Simulation summary

Measurements on SnO2 (P42/mnm) find a volume of 11.92 Å³/atom (diffraction). According to PBEsol, SnO₂ in Fd-3m has an atomic volume of 15 Å³ per atom.
At the r2SCAN+SOC level, ScSeS in C2/m shows a computed smallest direct gap of 1.131 eV.
At the r2SCAN level, an I substitutional on Te (I_{Te}) (4-fold site) in V₄AgTe₈ in I-4m2 (1 out of 16) shows a substitution energy of -0.4 eV.
According to PBEsol, a (110) slab of TaIr in P4/mmm (film 10.1 angstroms in thickness) has a surface formation energy of 3.3 J/m².
As measured, ZnTe (cubic, F-43m) has an electron affinity of 3.5 eV. At the LDA level, a sheet of ZnTe in R-3m (2 layers) shows an EA of 3.8 eV.
According to HSE06, the (11-20) surface of CoAg2Cu in R3m (5.4 Å film) has a computed bandgap energy of 0.0 eV.
According to r2SCAN+D4+SOC, a (10-10) slab of AuBi₂Sb in R-3m (film 6.2 angstroms in thickness) (remark: doubtful: it includes the strain energy of another functional's geometry) has a surface formation energy of 0.5 J/m².
At the PBEsol level, CdHfTiO₅ in Cmc2₁ (remark: doubtful) shows a m_e* of 3.59 m₀.
At the PBEsol level, a (010) slab of RbSnCl₃ in Amm2 (film 11.4 angstroms in thickness) (remark: doubtful: the cells may differ in a second way, such as a distortion that only some of them made, so their differences needn't come from the stated change) shows an E_vac − E_VBM of 5.5 eV.
According to PBEsol, a film with its surfaces parallel to the (001) planes of TaPd₂ (~12 Å thick, outermost Pd replaced by Pt) has a density of electronic states g(E) within roughly 0.2 eV on either side of the Fermi level of 0.722 states/eV per atom.
At the r2SCAN level, MoCu2Al6 in P-3m1 shows a density of electronic states g(E) within roughly 0.4 eV on either side of the Fermi level of 0.377 states/eV per atom.
According to HISS, an ultrathin sheet of ZrSn₂S₂Se₄ in C2/m (1-layer) has a computed smallest direct gap of 1.897 eV.
According to PBEsol, a Zr substitutional on Hf (Zr_{Hf}) in HfSb₂ in P4/nmm (1 out of 8) has a density of electronic states g(E) within roughly 0.4 eV on either side of the Fermi level of 0.348 states/eV per atom.
According to SevenNet-0 (machine-learned potential), LaCuO₃ in Pbcm has a ΔH_f of -2.1 eV atom⁻¹.
At the r2SCAN+D3(BJ) level, a (100) slab of Ti₄N₃ in I4/mmm (film 4.2 angstroms in thickness) shows an E_vac − E_F of 2.9 eV.
According to PBEsol, a Te substitutional on As (Te_{As}) (site 2 of 2) in Ga₃As₂Sb in P31m (1 out of 12) (remark: doubtful) has a substitution energy of 0.5 eV.
At the LDA level, a sheet of AlB2N3 in P63/mcm (3 layers) shows an E_vac − E_VBM of 5.6 eV.
According to HSE06, a (010) slab of In₄GaTe₅ in Immm (film 9.2 angstroms in thickness) (remark: doubtful) has a density of electronic states g(E) within roughly 0.2 eV on either side of the Fermi level of 0.271 states/eV per atom.
At the HSE06 level, InAl₃As₃Sb in Cm shows a computed bandgap energy of 1.1 eV.
At the r2SCAN+SOC level, Tb₂BiO₂ in I4/mmm shows a density of electronic states g(E) within roughly 0.2 eV on either side of the Fermi level of 1.268 states/eV per atom, a maximum site-projected spin moment of 5.760 μ_B and a maximum magnitude of the site-projected orbital moment of 0.224 μ_B.
According to HISS, a (11-20) slab of Al₅PSb₄ in R3m (film 6.4 angstroms in thickness) (remark: doubtful: it includes the strain energy of another functional's geometry) has a surface formation energy of 0.7 J/m².
At the r2SCAN level, the (10-11) surface of Co2Al3 in R-3m (7.1 Å film) shows a surface formation energy of 1.5 J/m².
According to WC, a Bi substitutional on Se (Bi_{Se}) (next to 3 Mg and 1 Zn) in MgCd₂ZnSe₄ in P3m1 (1 out of 16) (remark: doubtful: the moment doesn't fit the electron count, so bands are partly filled on this k-mesh) has a net spin magnetisation per cell of 0.778 μ_B and a maximum site-projected spin moment of 0.190 μ_B.
Experimentally, bulk Mn3B4 (Immm) has a band gap of 0 eV (metallic, no gap). According to HSE03, a (100) slab of Mn₃B₄ in Immm (film 7.3 angstroms in thickness) has a computed bandgap energy of 0.0 eV.